DFT results

compound, space group, system, theory, remark, result, experimental value
IrCoSi2, P2_1, "(001) face, 4.6 Å thick film", MACE-MPA-0 (machine-learned potential), -, surface energy σ 1.6 J/m², -
Na2LiN3C3O3, Cm, "P replacing N (site 1 of 2), 1 out of 9", DFT-PBE, -, unit-cell edge length a 6.420 Å; b-axis length 11.00 Å; c-axis length 5.576 Å; average distance from the impurity site to its closest neighbour 1.605 Å; relative variation of the volume per atom 5.260 %, -
MnHgSSe, P3m1, "(11-20) face, 6.2 Å thick film", DFT-PBEsol, -, surface energy σ 0.3 J/m², -
HfSeS, P3m1, "Al replacing Hf (site 1 of 2), 1 out of 8", SevenNet-0+D3(BJ) (machine-learned potential), -, ΔE_sub 2.1 eV, -
MgZrN2, R-3m, -, PET-OMat-S (machine-learned potential), -, volume 12 A^3/atom, -
InSbSeTe2, -, nanosheet, BLYP, doubtful, electron affinity χ 5.0 eV, -
CsPbBrCl2, P4/mmm, -, HSE03, -, calculated band gap 2.4 eV, "CsPbBrCl2 (alloy, Pnma): band gap = 2.88 eV"
GaB2N2As, Cm, "(010) face, 4.5 Å thick film", DFT (LDA), -, calculated band gap 0.0 eV, -
tetragonal BiOI, P4/nmm, "nanosheet, N = 3 layers", PBE+D3(BJ), -, cleavage energy 0.3 J/m², -
HfSnSe4, -, nanosheet, DFT-PBE, -, work function Φ 5.8 eV, -
Si3H, -, "nanosheet, Cl substituted for the outermost H atoms", hybrid DFT (HSE06), -, electron affinity χ 4.5 eV, -
SiC, R-3m, "(11-20) surface, 4.6 Å film", rev-vdW-DF2, -, work function Φ 4.6 eV, SiC (phase not stated): work function = 3.5 eV (thermionic emission)
CdZn3O4, P3m1, "N replacing O (site 2 of 4), 1 out of 16", PBE+D3(BJ), doubtful: it includes the strain energy of another functional's geometry, ΔE_sub 4.4 eV, -
PtSn4, Ccce, "(001) face, 12.8 Å thick film", DFT-PBEsol, -, mean nearest-neighbour (NN) spacing 2.696 Å; distance between the top and bottom atomic planes of the slab 11.65 Å; separation of the closest pair of atoms 2.629 Å, -
Ga3Al2As5, Imm2, "(100) face, 4.1 Å thick film", DFT-PBE, -, electron affinity χ 3.6 eV, -
Mg3Zn2O5, I4/mmm, "(110) surface, 4.2 Å film", B3LYP, -, ionization potential (IP) 6.1 eV, -
γ-InSe, R3m, -, SevenNet-0+D3(BJ) (machine-learned potential), -, E_f -0.5 eV/atom, "formation enthalpy = -118 kJ/mol (rhombohedral, 298 K)"
In4AsN3, P-43m, "neutral As vacancy, 32-atom cell", DFT-PBE, -, mean outward displacement of first-shell atoms from the defect site -0.254 Å; max. displacement of host atoms 0.254 Å, -
rhombohedral Sb, R-3m, "(0001) surface, 18.4 Å film", PET-MAD-S 1.6 (machine-learned potential), -, surface energy σ 0.2 J/m², -
K4CdP2, R-3m, -, DFT-PBEsol, -, E_f -0.3 eV/atom, -
zinc blende CdTe, F-43m, "(110) face, 9.3 Å thick film", revPBE, -, electron affinity χ 3.8 eV, CdTe (F-43m): electron affinity = 4.28 eV
CoNiCu, Imm2, "(100) face, 6.1 Å thick film", DFT-PBEsol, -, mean nearest-neighbour (NN) spacing 2.376 Å; distance between the top and bottom atomic planes of the slab 4.952 Å; separation of the closest pair of atoms 2.298 Å, -
Hf4CN3, Cmmm, "neutral Hf vacancy defect (next to 2 C and 4 N), 32-atom supercell, elemental reference states", PET-MAD-S 1.6 (machine-learned potential), -, formation enthalpy 3.5 eV, -
PbCl2-type CaF2, -, "(001) face, 13.9 Å thick film", DFT-PBE, -, calculated band gap 6.6 eV, bulk CaF2 (Fm-3m): band gap = 12.6 eV